## Ca2BiF (P21/c)
r2SCAN results
κL along a at room temperature (BTE, r2SCAN): 1.31 W/mK
BTE-calculated b-direction phonon thermal conductivity κph at room temperature in r2SCAN: 1.47 W/mK
c-axis lattice thermal conductivity at room temperature from the Boltzmann transport equation with r2SCAN: 1.15 W/mK
mean free path above which phonons carry half of the heat at room temperature (Boltzmann transport, r²SCAN): 30.6 nm
isotopically pure average lattice thermal conductivity at room temperature (r2SCAN, BTE): 1.32 W/mK
four-phonon scattering rate of heat-carrying phonons normalized to their total rate at room temperature (Boltzmann equation, r2SCAN functional): 16.5 %

## Cs2Pt3Se4 (Fmmm)
r2SCAN+rVV10 results
κL along a at room temperature (BTE, r2SCAN): 2.89 W/mK
BTE-calculated b-direction phonon thermal conductivity κph at room temperature in r2SCAN: 2.62 W/mK
c-axis lattice thermal conductivity at room temperature from the Boltzmann transport equation with r2SCAN: 0.48 W/mK
mean free path above which phonons carry half of the heat at room temperature (Boltzmann transport, r²SCAN): 16.7 nm
isotopically pure average lattice thermal conductivity at room temperature (r2SCAN, BTE): 2.03 W/mK
four-phonon scattering rate of heat-carrying phonons normalized to their total rate at room temperature (Boltzmann equation, r2SCAN functional): 15.3 %

## MgZnTe2 (P-4m2)
r2SCAN+rVV10 results
κL along a at room temperature (BTE, r2SCAN): 12.43 W/mK
BTE-calculated b-direction phonon thermal conductivity κph at room temperature in r2SCAN: 12.43 W/mK
c-axis lattice thermal conductivity at room temperature from the Boltzmann transport equation with r2SCAN: 10.71 W/mK
mean free path above which phonons carry half of the heat at room temperature (Boltzmann transport, r²SCAN): 221.7 nm
isotopically pure average lattice thermal conductivity at room temperature (r2SCAN, BTE): 12.30 W/mK
four-phonon scattering rate of heat-carrying phonons normalized to their total rate at room temperature (Boltzmann equation, r2SCAN functional): 21.0 %

## Bi4Ta2O11 (P-1)
r2SCAN results
κL along a at room temperature (BTE, r2SCAN): 1.47 W/mK
BTE-calculated b-direction phonon thermal conductivity κph at room temperature in r2SCAN: 1.92 W/mK
c-axis lattice thermal conductivity at room temperature from the Boltzmann transport equation with r2SCAN: 1.30 W/mK
mean free path above which phonons carry half of the heat at room temperature (Boltzmann transport, r²SCAN): 11.8 nm
isotopically pure average lattice thermal conductivity at room temperature (r2SCAN, BTE): 1.56 W/mK
four-phonon scattering rate of heat-carrying phonons normalized to their total rate at room temperature (Boltzmann equation, r2SCAN functional): 14.5 %

## InAlO2 (R-3m)
r2SCAN results
remark: without scattering by electrons; metallic, and in good metals electrons carry most of the heat; the lattice part leaves out scattering by electrons, so may be too high
κL along a at room temperature (BTE, r2SCAN): 42.47 W/mK
BTE-calculated b-direction phonon thermal conductivity κph at room temperature in r2SCAN: 42.47 W/mK
c-axis lattice thermal conductivity at room temperature from the Boltzmann transport equation with r2SCAN: 24.84 W/mK
isotopically pure average lattice thermal conductivity at room temperature (r2SCAN, BTE): 36.66 W/mK
lattice contribution to the thermal conductivity at room temperature, maximized over direction (Boltzmann equation, r2SCAN functional): 42.47 W/mK

## CaSO3 (Pnma)
r2SCAN results
κL along a at room temperature (BTE, r2SCAN): 2.59 W/mK
BTE-calculated b-direction phonon thermal conductivity κph at room temperature in r2SCAN: 3.26 W/mK
c-axis lattice thermal conductivity at room temperature from the Boltzmann transport equation with r2SCAN: 2.57 W/mK
mean free path above which phonons carry half of the heat at room temperature (Boltzmann transport, r²SCAN): 11.0 nm
isotopically pure average lattice thermal conductivity at room temperature (r2SCAN, BTE): 2.82 W/mK
four-phonon scattering rate of heat-carrying phonons normalized to their total rate at room temperature (Boltzmann equation, r2SCAN functional): 19.7 %

## La4Pt2I3 (P-3m1)
r2SCAN+rVV10 results
remark: without scattering by electrons; metallic, and in good metals electrons carry most of the heat; the lattice part leaves out scattering by electrons, so may be too high
κL along a at room temperature (BTE, r2SCAN): 2.09 W/mK
BTE-calculated b-direction phonon thermal conductivity κph at room temperature in r2SCAN: 2.09 W/mK
c-axis lattice thermal conductivity at room temperature from the Boltzmann transport equation with r2SCAN: 0.35 W/mK
isotopically pure average lattice thermal conductivity at room temperature (r2SCAN, BTE): 1.51 W/mK
lattice contribution to the thermal conductivity at room temperature, maximized over direction (Boltzmann equation, r2SCAN functional): 2.09 W/mK

## wulfenite (PbMoO4)
r2SCAN results
κL along a at room temperature (BTE, r2SCAN): 1.40 W/mK
BTE-calculated b-direction phonon thermal conductivity κph at room temperature in r2SCAN: 1.40 W/mK
c-axis lattice thermal conductivity at room temperature from the Boltzmann transport equation with r2SCAN: 1.24 W/mK
mean free path above which phonons carry half of the heat at room temperature (Boltzmann transport, r²SCAN): 4.3 nm
isotopically pure average lattice thermal conductivity at room temperature (r2SCAN, BTE): 1.35 W/mK
four-phonon scattering rate of heat-carrying phonons normalized to their total rate at room temperature (Boltzmann equation, r2SCAN functional): 15.8 %
experimental value: thermal conductivity = 1.5 W/(m K) (295 K, quoted from Pinnow et al.), thermal conductivity = 1.5 W/(m K) (along c)